First-principles data

| compound | space group | case | functional | remark | result | measured |
|---|---|---|---|---|---|---|
| W4S3O5 | - | freestanding sheet | PBEsol0 | - | calculated maximum gap around the Fermi energy 2.721 eV; calculated occupied-unoccupied gap 2.721 eV | - |
| ScGeBiTe4 | R3m, rhombohedral | Sc-site Ti, 1 in 4 | HSE06 | doubtful | calculated maximum gap around the Fermi energy 0.435 eV | - |
| NaO4I | C2/c, monoclinic | O-site N, 1 in 16 | HSE06@PBE | - | calculated maximum gap around the Fermi energy 2.556 eV; calculated occupied-unoccupied gap 2.556 eV; net magnetic moment of the simulation cell (spin only) 1 μ_B; maximum local spin moment 0.297 μ_B | - |
| hexagonal gallium phosphide | - | - | PBE0@PBE | - | calculated maximum gap around the Fermi energy 2.809 eV; calculated occupied-unoccupied gap 2.809 eV | GaP (P63mc): band gap = 2.19 eV (nanostructure, film, 10 K, photoluminescence excitation) |
| monoclinic zirconia | P2_1/c, monoclinic | - | PBEsol | - | calculated maximum gap around the Fermi energy 3.593 eV; calculated occupied-unoccupied gap 3.593 eV | band gap = 5.5 eV |
| MoSSe | P3m1, trigonal | neutral Se vacancy (site 2 of 4), 36-atom cell | PBE | - | calculated maximum gap around the Fermi energy 0.364 eV; calculated occupied-unoccupied gap 0.364 eV | MoSSe (P3m1): band gap = 1.96 eV (film, 1 layer, 13 K, scanning tunnelling spectroscopy) |
| ZnSiO3 (zinc metasilicate) | Imm2, orthorhombic | Zn-site Al, 25% Al | PBE0 | - | calculated maximum gap around the Fermi energy 3.169 eV; calculated occupied-unoccupied gap 0.000 eV | - |
| ordered Mg0.5Zn0.5O | P3m1, trigonal | - | HSE06@PBE | - | calculated maximum gap around the Fermi energy 3.468 eV; calculated occupied-unoccupied gap 3.468 eV | Mg0.5Zn0.5O (alloy): band gap = 4.5 eV (film) |